Computed values

Q: What does GLLB-SC give for otavite (CdCO3) in R-3c (at 4.5 GPa)?
A: The calculated band gap is 5.43 eV.

Q: What does HSE12 give for ordered BiTeSe0.5S0.5 in P-1 (on the lattice of Sb2Te2SeS)?
A: The calculated band gap is 0.00 eV.

Task: estimate the B3PW91 result for enargite-type copper thiophosphate (-1.6% biaxial strain in the (001) plane).
Answer: calculated band gap 2.65 eV

Task: estimate the r2SCAN result for Fe2CuAl3 in P4/mmm (-1.5% uniaxial strain along [110]).
Answer: calculated band gap 0.00 eV

Task: estimate the DSH result for InSe in Cm.
Answer: calculated band gap 1.52 eV
In experiments on InSe (phase not stated), the band gap is 1.23 eV (single crystal, 298 K, indirect).

Task: estimate the HSE06 result for beta-tin in I41/amd (+2% biaxial strain in the (110) plane).
Answer: calculated band gap 0.00 eV
Experiment gives unstrained Sn (I41/amd) a band gap of 0 eV (a metal, no gap).

Task: estimate the PBEsol result for Ge3C in Imm2.
Answer: calculated band gap 0.00 eV

Q: What does HSE06 give for B19 WIr (+1.5% biaxial strain in the (100) plane)?
A: The calculated band gap is 0.00 eV.

Task: estimate the HSE06 result for NbWGe2Si2 in C2/m.
Answer: calculated band gap 0.00 eV

Q: What does PBEsol give for ordered Zr0.25Ti0.75 in Pm-3m?
A: The calculated band gap is 0.00 eV.
As measured, Zr0.25Ti0.75 (alloy, α (hcp), P63/mmc) has a band gap of 0 eV (a metal, no gap).

Task: estimate the PBEsol+DMFT result for Rh2Ni4In2BC in I4/mmm.
Answer: calculated band gap 0.00 eV

Task: estimate the LDA result for Ag3AuTe2 in R32.
Answer: calculated band gap 0.81 eV
Experimentally, Ag3AuTe2 (cubic petzite, I4132) has a band gap of 0.58 eV (powder, 300 K, UV-Vis-NIR diffuse reflectance).

Task: estimate the HISS result for BeHg2TeSe2 in Cmc21.
Answer: calculated band gap 1.53 eV

Q: What does HSEsol give for BaCaBiF in P4/nmm?
A: The calculated band gap is 1.52 eV.

Q: What does HSE12 give for BeCdSe2 in Cm?
A: The calculated band gap is 2.77 eV.

Task: estimate the r2SCAN result for BaSrSi4 in Immm.
Answer: calculated band gap 0.00 eV

Task: estimate the r2SCAN result for HfNbCu in P4/nmm (on the lattice of HfMoCu).
Answer: calculated band gap 0.00 eV

Task: estimate the rMS-RPBEl result for CuAl2Si in P63/mmc.
Answer: calculated band gap 0.00 eV

Task: estimate the HSEsol result for rock-salt lead(II) selenide in Fm-3m.
Answer: calculated band gap 0.55 eV
Experimentally, it has a band gap of 0.27 eV (approximate).

Q: What does HSE06 give for HfSn3O8 in C2/m?
A: The calculated band gap is 3.76 eV.

Task: estimate the PBEsol result for BaAu3Si in R3m.
Answer: calculated band gap 0.00 eV

Q: What does DD-RSH-CAM give for orthorhombic barium metasilicate?
A: The calculated band gap is 8.72 eV.

Q: What does PBEsol give for Ba3Mg2As4 in C2/m (at 3 GPa)?
A: The calculated band gap is 0.00 eV.

Q: What does rVV10 give for orthorhombic bismuth(III) sulfide (+1.5% biaxial strain in the (100) plane, other dimensions held)?
A: The calculated band gap is 1.22 eV.
In experiments on unstrained Bi2S3 (Pnma), the band gap is 1.3 eV (direct).